Calculated properties

Q: What does DFT (r2SCAN) give for RhCu (space group #65)?
A: The volume is 13.0 Å³ per atom.

Task: estimate the DFT (PBEsol) result for sphalerite (zinc sulphide).
Answer: volume 19.2 Å³ per atom
Experiment gives ZnS (F-43m) a volume of 19.84 Å³/atom (diffraction).

Task: estimate the PET-OMat-S (machine-learned potential) result for Li₂TaVO₆ (space group #146).
Answer: volume 10.3 Å³ per atom

Q: What does EAM (force field) give for nickel monoaluminide (NiAl) (space group #187) (remark: doubtful: it relaxed to a cell whose proportions differ from the given one's by over 8%)?
A: The volume is 13.7 Å³ per atom.
In the lab, NiAl (Pm-3m) shows a volume of 11.96 Å³/atom (diffraction).

Q: What does SevenNet-l3i5 (machine-learned potential) give for Ba₂AgSb (space group #225) (-1.5% (001) biaxial strain)?
A: The volume is 36.6 Å³ per atom.

Q: What does DFT (r2SCAN) give for AlW₇ (space group #65)?
A: The volume is 15.8 Å³ per atom.

Q: What does DFT (PBEsol) give for GeSi3O8 (space group P2/m) (-0.8% uniaxial strain along [100])?
A: The volume is 8.2 Å³ per atom.

Task: estimate the DFT (PBE) result for La₃Ni₈Sn₄ (space group #186).
Answer: volume 18.2 Å³ per atom

Task: estimate the PBE+SOC result for HfTi₂N₃ (space group #11).
Answer: volume 10.4 Å³ per atom

Task: estimate the DFT (PBE) result for Ni₆BSn₂ (space group #189).
Answer: volume 12.7 Å³ per atom

Q: What does PET-MAD-S 1.6 (machine-learned potential) give for Nb₂W₃ (space group #69)?
A: The volume is 16.7 Å³ per atom.

Q: What does DFT (PBEsol) give for Cs₂Ca₂Cl₅Br (space group #65)?
A: The volume is 31.6 Å³ per atom.

Task: estimate the DFT (r2SCAN) result for Sn2SiGe3 (space group P3m1) (+1.5% biaxial strain in the (0001) plane).
Answer: volume 26.9 Å³ per atom

Q: What does DFT (PBEsol) give for ordered In₀.₅Ga₀.₅N (space group #8) (+0.5% uniaxial deformation along [001])?
A: The volume is 13.4 Å³ per atom.

Q: What does DFT (PBEsol) give for IrPd₃Si₄ (space group #99)?
A: The volume is 14.0 Å³ per atom.

Q: What does DFT (PBEsol) give for AgCu₃Co₂Sb₂ (space group #160)?
A: The volume is 15.0 Å³ per atom.